formula; space group; case; functional; remark; result; observed
orthorhombic In2Hf; Cmmm; -; PET-OMat-S (machine-learned potential); -; softest optical mode frequency at q = 0 (negative if unstable) 83.14 cm^-1; -
(110) cubic NiPdSb surface; F-43m; 4.1 Å film; LDA; doubtful: it includes the strain energy of another functional's geometry; surface energy per unit area 1.4 J m-2; -
orthorhombic Al3Cu2Sr; Cmcm; V_{Sr}[0] center, 24-atom cell, from the pure elements; PBEsol; -; E_form 2.4 eV; -
tetragonal RuK2Cl4Br2; I4/mmm; -; r2SCAN; -; average volume per atom 28 A^3/atom; -
orthorhombic Ti5SiCN3; Imm2; -; PET-MAD-S 1.6 (machine-learned potential); -; "VRH shear modulus G 141.8 GPa; Young's modulus E in the Hill approximation 347.9 GPa; maximum phonon frequency at Γ (simulation cell) 664.5 cm^-1; VRH Poisson's ratio 0.226; longitudinal sound velocity vl (polycrystalline) 9.062 km/s; aggregate shear-wave velocity VS 5.389 km/s"; -
(100) tetragonal BaHAt surface; P4/nmm; 9.4 Å film; r2SCAN+SOC; doubtful: it includes the strain energy of another functional's geometry; surface energy per unit area 0.4 J m-2; -
CaYPd5Ge2; P4/mmm; neutral Y-on-Ca antisite, 36-atom cell, from the pure elements; HSE06; doubtful: it includes the strain energy of another functional's geometry; E_form -1.4 eV; -
monoclinic Ga2Al3N3As2; C2; -; HSE06; -; ΔH_mix relative to Ga5N3As2 (C2) and Al5N3As2 (C2) 33.74 meV per atom; -
BaHgSnS4; Ama2; -; rev-vdW-DF2; -; "calculated max. energy gap near EF 1.829 eV; calculated HOMO-LUMO gap 1.829 eV"; band gap 2.77 eV (powder)
(010) orthorhombic Zn5Co2La surface; Immm; 10.8 Å film; LDA; -; work function Φ 4.2 eV; -
Pd2NiF8; C2/m; (100) surface, 4.5 Å film; HISS; "not the ground state; doubtful"; net magnetization 0.2 μ_B/atom; -
tetragonal Rh2Mg2Si; P4/mbm; -; r2SCAN+SOC; -; DOS within ~0.2 eV of EF 0.429 states/eV per atom; -
fluorite-type platinum dialuminide; Fm-3m; Sb_{Pt} center, 1 in 16; HSE06; -; ΔE_sub 2.4 eV; -
TiZr2Se6; -; nanosheet; r2SCAN; -; ionization potential (IP) 5.8 eV; -
Ti2Pt2SSe7; P3m1; neutral S-on-Se antisite (site 4 of 7), 36-atom cell, from the pure elements; r2SCAN+D3(BJ); -; E_form -0.1 eV; -
triclinic Pb7STe6; P-1; Na_{Pb} center (site 4 of 4), 1 in 14; r2SCAN+SOC; doubtful: it includes the strain energy of another functional's geometry; ΔE_sub -0.8 eV; -
rhombohedral Ga7Te10; R32; Na_{Ga} center (site 1 of 3), 1 in 14; r2SCAN; -; ΔE_sub 0.1 eV; -
Mg2SnSiAs4; I-4; In substituting for Mg (site 2 of 2), 1 in 10; r2SCAN+D3(BJ)-ATM; -; "calculated max. energy gap near EF 1.426 eV; calculated HOMO-LUMO gap 0.000 eV"; -
trigonal AlCuTi2; P3m1; Zn_{Al} center (next to 6 Al, 3 Cu and 3 Ti), 1 in 8; r2SCAN; -; DOS within ~0.4 eV of EF 0.830 states/eV per atom; -
(11-20) hexagonal GaPt2Mg surface; P6_3/mmc; 10.6 Å film; r2SCAN; -; surface energy per unit area 1.3 J m-2; -
monoclinic Sn2Ti5; C2/m; vanadium at the titanium position (site 1 of 3), 1 in 20; PBEsol; -; "DOS within ~0.4 eV of EF 1.157 states/eV per atom; degree of spin polarisation around EF -1.30 %; M_tot per cell 1.818 Bohr magnetons; max. atomic spin moment ms 0.730 Bohr magnetons"; -
(100) monoclinic Cd5S2Se3 surface; C2; 9.5 Å film; LDA; -; CBM depth below vacuum 4.9 eV; -
(001) tetragonal Cu8Co surface; I4/mmm; 3.6 Å film; HSE12s; -; "degree of spin polarisation around EF -1.17 %; max. atomic spin moment ms 2.040 Bohr magnetons"; -
tetragonal Au2Cs3I; P4/mmm; -; PBEsol; -; K0 14 GPa; -
monoclinic SiGe; Cm; Mn_{Si} center (next to 3 Ge and 1 Si), 1 in 18; PBEsol; -; "M_tot per cell 3 Bohr magnetons; max. atomic spin moment ms 2.978 Bohr magnetons"; -
cubic double perovskite strontium aluminum tantalate; -; Zn_{Ta} center, 1 in 4; PBEsol; doubtful; M_tot per cell 2.962 Bohr magnetons; -
orthorhombic Pd5RuNb2; Pbam; O_{i}[0] center, 32-atom cell; HSE06; -; DOS within ~0.4 eV of EF 0.274 states/eV per atom; -
tetragonal GaCu2Zr5; I4/mmm; -; r2SCAN; -; DOS within ~0.4 eV of EF 0.791 states/eV per atom; -
(11-20) rhombohedral Cd4MgSe2Te3 surface; R3m; 6.7 Å film; HSE03; -; ionization potential (IP) 5.9 eV; -
(010) monoclinic NbHf4C2N3 surface; Cm; 6.8 Å film; r2SCAN+D3(BJ); -; calculated band-gap energy 0.0 eV; -
monoclinic AlCsTe2; C2/c; -; r2SCAN; -; reciprocal of the direction-averaged inverse hole effective mass 0.980 m_0; -
(10-10) hexagonal Ir3Ti surface; P6_3/mmc; 9.5 Å film; PBEsol; -; surface energy per unit area 2.9 J m-2; -